Sc2Te3 [R-3c] by DFT-PBEsol (remark: without LO-TO splitting) => maximum zone-center phonon frequency (no LO-TO splitting) 267 cm⁻¹
AgAu2Ni3Pb2 [Amm2] by OFR2 (remark: doubtful: the average over energy may be far from the value at the Fermi level itself, and can even change the other way) => density of states N(E) averaged over approximately E_F ± 0.2 eV 0.598 states/eV per atom
Bi3CsSn4 [P4/mmm] by DFT-HSE06 => calculated E_gap 0.00 eV
Al2CaO6Zr [P4/mmm] by DFT-PBEsol => electron effective mass 0.60 mₑ
Cd3S2Te2Zn [R3m] by WC => formation enthalpy -0.46 eV atom⁻¹
MnRh2Ta [P4/mmm] by DFT (LDA) => density of states N(E) averaged over approximately E_F ± 0.4 eV 0.942 states/eV per atom, DOS spin polarization near E_F 21.75 %, largest single-site spin moment (m_max) 3.270 μ_B
Si2Zn4Zr3 [P-62m] by DFT-HSE06 => formation enthalpy -0.50 eV atom⁻¹
C4H12I4N2 [P-1] by HSE06+D3 => mean atomic volume 14.9 A^3/atom [measured: volume 14.31 Å³/atom (85 K, diffraction)]
Al5Pt2Ti [I4/mmm], -2.4% uniaxial strain along [100] by DFT (LDA) => calculated E_gap 0.00 eV
In2Al2Ga2Te5Se [Cm], +3% uniaxial strain along [010] by MACE-MPA-0+D3(BJ) (machine-learned potential) => mean atomic volume 31.4 A^3/atom
SnSi2 [Pm] by DFT-HSE06 => calculated minimum direct band gap 0.777 eV
In4MnPd5 [P4/mmm] by PBEsol+DMFT (remark: not the ground state) => largest persistent d-electron local moment in the paramagnet 3.932 μ_B, largest instantaneous d-shell magnetic moment 4.005 μ_B
Sc2PtGa [P4/mmm] by DFT-PBEsol => density of states N(E) averaged over approximately E_F ± 0.2 eV 0.475 states/eV per atom, mean Fermi velocity ⟨v_F⟩ 4.798 10⁵ m/s, ν (Hill average) 0.315, isotropic aggregate V_P 4.592 km s⁻¹, aggregate shear-wave velocity V_S 2.388 km s⁻¹, Debye temperature (elastic) 305.1 K
Al2BiLaO6 [P-3m1] by DFT-PBEsol => density 6.310 g/cm^3, mean nearest-neighbour distance 1.962 angstrom, a-axis lattice constant 3.615 angstrom, c-axis lattice parameter 11.57 angstrom, ⟨d_NN⟩ (Bi site, 6-fold coordination) 2.363 angstrom
Ge2Se8SiSn [P-4] by DFT-PBEsol => formation enthalpy -0.28 eV atom⁻¹
Cl6CsNiRh [P-31m] by DFT-r2SCAN => largest single-site spin moment (m_max) 1.427 μ_B